Simulation summary

Task: estimate the r2SCAN result for AlBNP (Cm) (-0.5% uniaxial strain along [001]).
Answer: E_strained − E_unstrained 0.219 meV/atom and σ (uniaxial, tension positive) -1.191 GPa

Task: estimate the PBEsol result for wurtzite CdS (P63mc) (remark: without LO-TO splitting).
Answer: highest phonon wavenumber at q = 0 (without LO–TO splitting) 295 cm-1
Experimentally, CdS (F-43m) has a highest zone-centre phonon of 246 cm⁻¹ (film, 4.1 nm, 100 K, in situ resonant Raman).

Task: estimate the AM05 result for SnSi3 (R3m).
Answer: mean atomic volume 23.7 Å³ per atom

Task: estimate the HSE06@PBE result for Al4Se3S (Cm).
Answer: calculated band gap E_g 1.95 eV